Simulation summary

crystal; symmetry; method; largest spin moment on one atom [μB]; observed
cesium nickel chloride (CsNiCl3); R-3m; DFT (LDA); 1.321; CsNiCl3 (P63/mmc): ordered moment 1.05 μB (for Ni, extrapolated to 0 K)
Zn8Ni4Sc; I4/mmm; DFT-PBE; 0.000; -